{"formula": "tetragonal VNb₂B₃", "sg": "#139", "xc": "PBEsol", "remark": "doubtful: it includes the strain energy of another functional's geometry", "formation energy from the elements [eV per atom]": -0.49}
{"formula": "monoclinic Ti₂HfN₃", "sg": "#15", "xc": "PBE", "remark": "doubtful: it includes the strain energy of another functional's geometry", "formation energy from the elements [eV per atom]": -1.83}
{"formula": "trigonal Al₄Li₅", "sg": "#164", "xc": "PBE", "remark": "doubtful: it includes the strain energy of another functional's geometry", "formation energy from the elements [eV per atom]": -0.20}
{"formula": "monoclinic Tl₃NSe₂S", "sg": "#8", "xc": "LDA", "remark": "doubtful: it relaxed to a cell whose proportions differ from the given one's by over 8%", "formation energy from the elements [eV per atom]": 0.02}
{"formula": "cubic TlScRbCsCl₆", "sg": "#216", "xc": "PBE", "remark": "doubtful: it includes the strain energy of another functional's geometry", "formation energy from the elements [eV per atom]": -1.89}
{"formula": "orthorhombic PtZrGe₂", "sg": "#31", "xc": "PBEsol", "remark": "doubtful: it includes the strain energy of another functional's geometry", "formation energy from the elements [eV per atom]": -0.62}
{"formula": "trigonal TiSSe", "sg": "#156", "case": "two-dimensional crystal, thickness 1 layer", "xc": "PBE+D3(BJ)", "formation energy from the elements [eV per atom]": -1.16}
{"formula": "Ta12Ga3Ge", "sg": "Fm-3", "xc": "LDA", "remark": "doubtful: it includes the strain energy of another functional's geometry", "formation energy from the elements [eV per atom]": -0.07}
{"formula": "WMoS4", "case": "sheet", "xc": "LDA", "remark": "doubtful: it includes the strain energy of another functional's geometry", "formation energy from the elements [eV per atom]": -1.02}
{"formula": "Fe2GeSi", "sg": "P21", "xc": "PBE", "formation energy from the elements [eV per atom]": -0.26}
{"formula": "monoclinic Sn₃Pb₃S₃TeSe₂", "sg": "#8", "xc": "r2SCAN+rVV10", "formation energy from the elements [eV per atom]": -0.54}
{"formula": "Cd5STe4", "sg": "R3m", "xc": "SCAN", "remark": "doubtful: it includes the strain energy of another functional's geometry", "formation energy from the elements [eV per atom]": -0.50}
{"formula": "orthorhombic MnCoSrBaO₅", "sg": "#47", "xc": "PBE", "formation energy from the elements [eV per atom]": -2.00}
{"formula": "trigonal Sn₂AuPd₂", "sg": "#156", "xc": "PBEsol", "formation energy from the elements [eV per atom]": -0.42}
{"formula": "CaAg", "sg": "Cmcm", "lab value": "formation enthalpy = -56 kJ/mol (by solution calorimetry)", "xc": "LDA", "formation energy from the elements [eV per atom]": -0.34}
{"formula": "orthorhombic Al₈Cu₄NiCoPt₂", "sg": "#42", "xc": "r2SCAN+rVV10", "remark": "doubtful: it includes the strain energy of another functional's geometry", "formation energy from the elements [eV per atom]": -0.51}